Computed values

SrCaAgMg (P-1), 2 + 2 superlattice by DFT-r2SCAN => mass density 3.294 g/cm3, mean nearest-neighbour (NN) spacing 3.017 Å, lattice parameter a 6.585 Å, b 9.025 Å, c-axis lattice parameter 9.326 Å, mean interatomic distance between strontium and its 7 nearest neighbouring atoms 3.500 Å
monoclinic Ba2SbSnP (#11) by optPBE-vdW => atomic volume 38.5 Å³ per atom
MoWB (P4/mbm), 1 + 1 superlattice by DFT-r2SCAN => E_f -0.30 eV per atom
In2GaAlSb2As2 (Cm), 2 + 2 superlattice by PET-OMAD-S (machine-learned potential) => bulk elastic modulus 51 GPa
orthorhombic IrGe (#62) by DFT-PBEsol => atomic volume 15.4 Å³ per atom [experiment: volume 15.37 Å³/atom (diffraction)]
hexagonal ZrCuGa (#194) by OFR2 => atomic volume 16.2 Å³ per atom
Hf2V4AsP (C2/m), 2 + 2 superlattice by DFT-r2SCAN => atomic volume 15.3 Å³ per atom
cubic TaCo2 (#227) by DFT-r2SCAN (remark: doubtful) => atomic volume 12.8 Å³ per atom [experiment: volume 12.59 Å³/atom (diffraction)]